formula & symmetry & case & theory & remark & mean atomic volume [Å³/atom] & measured \\
\hline
TiNb$_{2}$TaSi$_{4}$ & Pmm2 & - & PET-OMAD-S (machine-learned potential) & - & 15.4 & - \\
IrRuO3 & Pm-3m & - & GGA-PBEsol & doubtful & 11.1 & - \\
ZnCrF$_{6}$ & R$\bar{3}$ & - & HISS & - & 12.8 & - \\
SrGeSe$_{2}$ & Pmc2$_{1}$ & - & PET-OMat-S (machine-learned potential) & - & 27.0 & - \\
Sr4Te3 & R-3m & -1.6% uniaxial strain along [1-100] & LDA & doubtful: this method may have relaxed the cell to another structure than the given one & 38.0 & - \\
FeZn$_{7}$ & Fm$\bar{3}$m & - & GGA-PBEsol & - & 13.3 & - \\
TaTi$_{3}$Co$_{12}$ & Immm & - & r²SCAN & doubtful & 11.9 & - \\
Bi2Te3 & C2/m & - & rev-vdW-DF2 & - & 34.0 & Bi2Te3 (R-3m): volume 33.87 Å³/atom (diffraction) \\
ReNiSn & P$\bar{4}$3m & - & GGA-PBEsol & - & 16.4 & - \\
SnGe$_{4}$Se$_{5}$ & C2/m & +1% uniaxial strain parallel to [100] & r²SCAN & - & 23.3 & - \\
MgLa$_{3}$Ru & Pm$\bar{3}$m & - & r2SCAN+rVV10 & - & 33.5 & - \\
Ti$_{3}$TaRu$_{3}$Co & P4mm & - & LDA & doubtful & 13.7 & - \\